Computed values

K₂Pt (I4/mcm, No. 140) by r²SCAN => cell volume per atom 31.8 Å^3/atom
CsY₂CuSe₄ (Cmcm, No. 63) by HSE => cell volume per atom 27.5 Å^3/atom
Fe₃Al₈ (C2/c, No. 15) by r²SCAN => cell volume per atom 13.6 Å^3/atom
CaCu3 (R-3m) by r²SCAN => cell volume per atom 15.8 Å^3/atom
Sr2Pa3Hf5N10 (C2/m) by r²SCAN => cell volume per atom 13.5 Å^3/atom
KMg₄Te₄I (P2₁3, No. 198) by r2SCAN+rVV10 => cell volume per atom 34.4 Å^3/atom
Hf7Ge16SiO48 (P2) by HSE => cell volume per atom 13.7 Å^3/atom
Pd₂GaSb (P2₁/c, No. 14) by r²SCAN => cell volume per atom 17.9 Å^3/atom
ZnW₆O₁₂ (R3̄, No. 148) by r²SCAN => cell volume per atom 12.0 Å^3/atom
magnesium scandium selenide (Imma, No. 74) by r²SCAN => cell volume per atom 23.2 Å^3/atom
Sc₆C₃Sb₂HF (P3m1, No. 156) by r²SCAN => cell volume per atom 15.5 Å^3/atom
CoRuAlSi (F4̄3m, No. 216) by r²SCAN => cell volume per atom 11.8 Å^3/atom
YPa3N6 (Ia-3) by r²SCAN => cell volume per atom 15.9 Å^3/atom
Tl₂LaCl₅ (Pnma, No. 62) by r2SCAN+rVV10 => cell volume per atom 28.2 Å^3/atom
Y₆RhSe₅ (C2/m, No. 12) by r²SCAN => cell volume per atom 24.4 Å^3/atom
barium orthogermanate (Pnma, No. 62) by r²SCAN => cell volume per atom 16.9 Å^3/atom
Heusler ScPd₂Sn (Fm3̄m, No. 225) by r²SCAN => cell volume per atom 17.5 Å^3/atom; vs measured: volume 17.19 Å³/atom (diffraction)
BaSr₂Ti₂O₇ (I4/mmm, No. 139) by r²SCAN => cell volume per atom 13.3 Å^3/atom
TiNi₃ (P6₃/mmc, No. 194) by r²SCAN => cell volume per atom 11.4 Å^3/atom
Cs₇AsTe₂ (P2/m, No. 10) by r2SCAN+rVV10 => cell volume per atom 51.0 Å^3/atom
TaNbO₅ (Pmc2₁, No. 26) by r2SCAN+rVV10 => cell volume per atom 12.2 Å^3/atom
MgZnGa₂S₅ (P3m1, No. 156) by HSE => cell volume per atom 21.3 Å^3/atom
Tl₄TiO₄ (I4̄, No. 82) by r²SCAN => cell volume per atom 20.7 Å^3/atom
Ta₃Au₄ (P4/nmm, No. 129) by r²SCAN => cell volume per atom 17.6 Å^3/atom
BiScTiO₆ (I4, No. 79) by r²SCAN => cell volume per atom 15.1 Å^3/atom
YInSe₂ (R3̄m, No. 166) by r²SCAN => cell volume per atom 28.6 Å^3/atom
ZnPd₇BrF₁₅ (P1, No. 1) by r2SCAN0 => cell volume per atom 12.8 Å^3/atom
Lu₂MgS₄ (Fd3̄m, No. 227) by HSEsol => cell volume per atom 23.1 Å^3/atom; vs measured: volume 23.44 Å³/atom (diffraction)
Zr₅Pd₆Sn₆Sb₃ (P222₁, No. 17) by GGA-PBEsol => cell volume per atom 21.8 Å^3/atom
CdBe₃Te₄ (P4̄3m, No. 215) by r²SCAN => cell volume per atom 25.6 Å^3/atom
alpha-magnesium hydride by HSE => cell volume per atom 10.1 Å^3/atom; vs measured: volume 10.27 Å³/atom (diffraction)
NiCu₂Al₃ (R3̄m, No. 166) by r²SCAN => cell volume per atom 13.1 Å^3/atom